Computed values

Within BEEF-vdW, ScHfZr6 (P-6m2, #187) is found to have a density of electronic states g(E) within roughly 0.2 eV on either side of the Fermi level of 0.755 states/eV per atom.

Zr4PbC2Se (P-6m2, #187) was studied in vdW-DF3-opt2, where its density of electronic states g(E) within roughly 0.2 eV on either side of the Fermi level equals 0.366 states/eV per atom.

Within HSE06+D3(BJ), EuOBr (europium oxybromide) (P4/nmm, #129) (uniaxial strain ε = +1.6% along [001]) is found to have a max. atomic spin moment ms of 5.913 μB.

CaWO4 (calcium tungstate) (I41/a, #88) (+1% biaxial strain parallel to (100)) was studied in DFT-r2SCAN, where its average volume per atom equals 13.2 Å3/atom. Experiment gives unstrained CaWO4 (I41/a) a volume of 13.03 Å³/atom (diffraction).

Within PET-OMat-S (machine-learned potential), hexagonal ditantalum nitride (P-31m, #162) (-0.75% biaxial strain parallel to (0001)) is found to have an average volume per atom of 13.4 Å3/atom.

Within DFT-r2SCAN, Hf4Mn2Fe3Co3 (C2/m) is found to have a density of electronic states g(E) within roughly 0.4 eV on either side of the Fermi level of 0.664 states/eV per atom, a near-EF spin polarization of -18.69 % and a max. atomic spin moment ms of 2.583 μB.

Y3TaSe7 (Cmcm, #63) was studied in DFT-r2SCAN (remark: doubtful), where its me* equals 0.49 m_0.

Bi2SbS4 (Imma, #74) (uniaxial strain ε = +2% along [100]) was studied in BEEF-vdW, where its density of electronic states g(E) within roughly 0.4 eV on either side of the Fermi level equals 0.354 states/eV per atom.

C2H2N2S (Pnma, #62) was studied in r²SCAN-L, where its calculated band-gap energy equals 2.26 eV.

Within DFT-PBEsol, Ta2Pt2AlIn (P-4m2, #115) is found to have an elastic modulus C33 of 266.9 GPa, an elastic modulus C44 of 90.09 GPa, a Hill-averaged Poisson ratio of 0.313, a speed of sound (longitudinal, polycrystalline) of 4.697 km/s, a vt (polycrystal) of 2.449 km/s and a Debye temperature from elastic wave velocities of 306.1 K.

Within DFT-r2SCAN, CuAuInAlTe4 (I-4, #82) is found to have an average volume per atom of 30.1 Å3/atom.

2H-barium nickelate (P63/mmc, #194) (+2% (0001) biaxial strain, out-of-plane dimension fixed) was studied in MACE-MPA-0 (machine-learned potential), where its energy relative to the unstrained structure equals 8.355 meV/atom and its average in-plane normal stress (+ tensile, − compressive) equals 4.783 GPa.

Within DFT-PBEsol, Mn3Si4 (I4/mmm, #139) (↑↓↑↓ spin stacking of (110) planes) is found to have a density of electronic states g(E) within roughly 0.4 eV on either side of the Fermi level of 0.637 states/eV per atom and a ΔE vs. FM start of -0.21 meV per Mn atom.

Within SCAN, MnP-type ZrTe (Pnma) (+4.5% shear strain between [010] and [001]) is found to have a density of electronic states g(E) within roughly 0.2 eV on either side of the Fermi level of 0.401 states/eV per atom.

KAlSe2 (I4/mcm, #140) was studied in DD-r²SCANH, where its calculated band-gap energy equals 4.76 eV.

Within EAM (force field), Co4Cu5Ni (P2/m, #10) (uniaxial strain ε = +1.6% along [100]) is found to have an energy relative to the unstrained structure of 1.430 meV/atom and a uniaxial tensile stress (negative in compression) of 2.416 GPa.